tetragonal Sc4SiSe3(100) surface (space group #139), film thickness 13.5 Å
functional: PBEsol
DOS near EF (about ±0.2 eV): 0.440 states/eV per atom

Heusler NbCo2Al (space group #225), Ni_Co, 1 out of 16
functional: BEEF-vdW
DOS near EF (about ±0.4 eV): 0.461 states/eV per atom
spin polarization near EF: 17.67 %
total magnetization of the cell: 15.93 μB
largest on-site spin moment: 1.092 μB

La2NiTiO6 (space group R-3), (11-20) surface, 5.6 Å film
functional: HISS
remark: not the ground state
net magnetic moment μ: 0.20 Bohr magnetons per atom

PtAg2Hg2Cu3 (space group Pmmm)
functional: LDA
remark: doubtful: it includes the strain energy of another functional's geometry
formation energy referenced to the Pmmm phases of PtHg4Cu3 and PtAg4Cu3: -26.80 meV atom⁻¹

A15 Mo3Ir, Ga_Mo, 1 out of 24
functional: HSE06
remark: doubtful: the cells may differ in a second way, such as a distortion that only some of them made, so their differences needn't come from the stated change
DOS near EF (about ±0.4 eV): 0.703 states/eV per atom

tetragonal MgFeNi2C (space group #123)
functional: PBEsol
elastic stiffness coefficient c13: 92.40 GPa
elastic stiffness coefficient c33: 445.2 GPa
elastic stiffness coefficient c44: 99.31 GPa
largest on-site spin moment: 0.338 μB
isotropic Poisson ratio (VRH): 0.278
aggregate compressional wave velocity VP: 7.127 km s⁻¹

tetragonal silver gallium sulfide
functional: r2SCAN
remark: doubtful
GH: 20.33 GPa
Young's modulus (Voigt–Reuss–Hill average): 55.54 GPa
elastic stiffness coefficient c44: 23.77 GPa
isotropic Poisson ratio (VRH): 0.366
aggregate compressional wave velocity VP: 4.539 km s⁻¹
transverse acoustic velocity vT in polycrystalline form: 2.087 km s⁻¹
experiment: shear modulus 19 GPa, Young's modulus 52 GPa, C44 24.1 GPa (tetragonal, single crystal, 298 K), Poisson's ratio 0.37

cubic perovskite strontium ferrate(IV)
functional: r2SCAN
DOS near EF (about ±0.4 eV): 0.162 states/eV per atom
spin polarization near EF: 11.54 %
GH: 104.3 GPa
Young's modulus (Voigt–Reuss–Hill average): 255.8 GPa
elastic stiffness coefficient c11: 271.2 GPa
elastic stiffness coefficient c12: 98.22 GPa

LiBa4Ta3O12 (space group Im-3m), neutral Li-on-Ta antisite, 40-atom cell, from the pure elements
functional: HSE06
remark: doubtful: it includes the strain energy of another functional's geometry
defect formation energy: 13.30 eV

trigonal SrCoAsO6 (space group #149), neutral F_i, 27 atoms/cell
functional: PBEsol
total magnetization of the cell: 3 μB
largest on-site spin moment: 0.945 μB

NaCl-type lanthanum nitride
functional: HSE06
volume: 18.5 Å3/atom
experiment: volume 18.62 Å³/atom (diffraction)

tetragonal MoNiAu2(110) surface (space group #99), film thickness 7.8 Å
functional: HSE06
DOS near EF (about ±0.2 eV): 0.421 states/eV per atom

tetragonal Ba2NbO4(001) surface (space group #139), film thickness 6.6 Å
functional: r2SCAN
mean nearest-neighbor separation: 2.246 angstrom
extent of the slab's atomic coordinates along the surface normal: 3.976 angstrom
minimum distance between any two atoms: 1.967 angstrom

orthorhombic MgV5Ru6(001) surface (space group #71), film thickness 6.3 Å
functional: PBEsol
surface formation energy: 3.02 J/m²

trigonal Rh3NiAl6 (space group #156), neutral Ni_Rh (site 2 of 3), 30 atoms/cell
functional: HSE06
DOS near EF (about ±0.4 eV): 0.367 states/eV per atom

orthorhombic CaAu2Al(100) surface (space group #62), film thickness 3.7 Å
functional: vdW-DF2
work function φ: 4.04 eV

MgNiIn (space group Pnma), (100) surface, 4.3 Å film
functional: MACE-MPA-0 (machine-learned potential)
surface formation energy: 0.86 J/m²

Ba2Mg2Ga (space group C2/c)
functional: PBEsol
volume: 32.6 Å3/atom

PbS2, (010) film, about 10 Å thick
functional: HSE06
calculated Eg (direct): 1.320 eV

rhombohedral RbPt2S3 (space group #166), Co_Pt (6-fold site), 1 out of 8
functional: PET-OMat-S (machine-learned potential)
substitution energy E_sub: 0.50 eV

tetragonal Y2Pt3AuAl4 (space group #115), neutral Au_i, 30 atoms/cell
functional: r2SCAN
largest displacement magnitude among host-lattice atoms: 2.347 angstrom

tetragonal Ti2NiAu(110) surface (space group #99), film thickness 11.1 Å
functional: PBEsol
surface formation energy: 1.78 J/m²

Cs2InBr2Cl3 (space group Fmm2)
functional: PBEsol
orientationally averaged electronic relative permittivity εr,∞: 2.837
long-wavelength index of refraction (isotropic average): 1.684

SnSi6CGe6 (space group Cm), Bi substituting for Ge (site 6 of 6), 1 in 18
functional: HISS
DOS near EF (about ±0.4 eV): 0.047 states/eV per atom